With PBEsol, we obtain for V6Ni3Pt (space group Amm2) (at 12 GPa) a DOS near EF (about ±0.2 eV) of 0.921 states/eV per atom.

Calculations on Sc3ZnN (space group No. 63) with HSE06 yield a DOS near EF (about ±0.2 eV) of 0.564 states/eV per atom.

Calculations on HfTiPt9In (space group No. 139) with SCAN yield a DOS near EF (about ±0.4 eV) of 0.378 states/eV per atom.

With r2SCAN, we obtain for La2ScNi9 (space group No. 166) an atomic volume of 14 A^3/atom.

With rMS-RPBEl, we obtain for cadmium monosulfide (CdS) (space group No. 152) an atomic volume of 23 A^3/atom. When CdS (F-43m) is measured, the volume is 24.81 Å³/atom (diffraction).

Calculations on SnV2S5Te (space group No. 156) with PBEsol+DMFT yield a largest screened d-shell local moment in the paramagnetic phase of 0.666 μ_B, a largest instantaneous d-shell moment m_inst of 1.911 μ_B and a quasiparticle mass enhancement factor m*/mb of 1.624.

Calculations on ordered Cd0.6Hg0.4Se (space group No. 44) with GW (G₀W₀@r²SCAN) yield a calculated band-gap energy of 0.5 eV.

With r2SCAN, we obtain for hafnium triselenide (HfSe3) (space group No. 11) (-1% biaxial strain in the (001) plane) a median photon energy of the optical transitions of 4.381 eV.

Calculations on Ag3Cu5 (space group No. 8) with HISS yield a calculated band-gap energy of 0.0 eV.

With PET-OMat-S (machine-learned potential), we obtain for Co2Sn3 (space group No. 194) (remark: without LO-TO splitting) a top zone-centre optical mode of 199 1/cm.

Calculations on alpha-cristobalite germanium(IV) oxide with PET-OMat-S (machine-learned potential) yield a Voigt–Reuss–Hill shear modulus of 23.81 GPa, an E_VRH of 50.22 GPa, an elastic stiffness c11 of 43.73 GPa, an elastic stiffness c12 of 6.40 GPa, an elastic stiffness c13 of 8.56 GPa and an elastic stiffness c33 of 35.14 GPa. When GeO2 (amorphous, glass) is measured, the Young's modulus is 43.3 GPa. When GeO2 (amorphous, vitreous) is measured, the shear modulus is 18.9 GPa (77 K).

With HSE06, we obtain for Pb2BiSbTe5 (space group No. 1) a calculated band-gap energy of 0.9 eV.

With HSE06, we obtain for FeCo4Ni (space group No. 191) (on the lattice of FeCo4Pt) a calculated band-gap energy of 0.0 eV.

Calculations on CoPdSi4 (space group No. 123) with PET-OMat-S (machine-learned potential) yield an elastic stiffness c44 of 47.98 GPa, a νH of 0.354, a polycrystalline P-wave velocity of 5.952 km/s, a polycrystalline shear wave velocity of 2.833 km/s and an elastic-constant Debye temperature TD of 390.4 K.

With BLYP, we obtain for ScGe3O6H3 (space group No. 160) (at 1.5 GPa) an effective mass of electrons of 0.83 mₑ.

With LDA, we obtain for CsRbK2Sr4Bi4 (space group I4mm) (+1.6% biaxial strain in the (001) plane) a calculated band-gap energy of 0.4 eV.

With PBEsol, we obtain for SrCu4Sn2 (space group No. 140) a DOS near EF (about ±0.4 eV) of 0.287 states/eV per atom.

With PBEsol, we obtain for W2RuAg (space group No. 123) an atomic volume of 15 A^3/atom.

With HISS, we obtain for RbCl2 (space group I4/mmm) (+3% biaxial strain in the (110) plane, other dimensions held) a calculated minimum direct band gap of 5.238 eV, a strain energy of 4.229 meV atom⁻¹ and an average in-plane normal stress (+ tensile, − compressive) of 0.544 GPa.

With PBEsol, we obtain for RbMg4As3 (space group No. 123) an E_form of -0.6 eV/atom.

Calculations on LaCdPS (space group No. 166) (+1.8% shear strain between [0001] and [1-100]) with r2SCAN yield an orientationally averaged effective hole mass (harmonic average) of 0.937 mₑ, a strain energy of 0.796 meV atom⁻¹ and a τ_shear of 0.565 GPa.

With PBEsol, we obtain for Zr5Te4 (space group No. 87) (-1.5% biaxial strain in the (001) plane) an atomic volume of 24 A^3/atom. As measured, unstrained Zr5Te4 (I4/m) has a volume of 24.74 Å³/atom (293 K, diffraction).

With r²SCAN0, we obtain for ordered Sr0.5Ca0.5LaAgTe3 (space group No. 6) a calculated minimum direct band gap of 2.466 eV.

Calculations on C5FeSe5 (space group No. 15) (+2% biaxial strain in the (100) plane) with r²SCAN+rVV10 (remark: doubtful) yield an effective mass of electrons of 2.69 mₑ.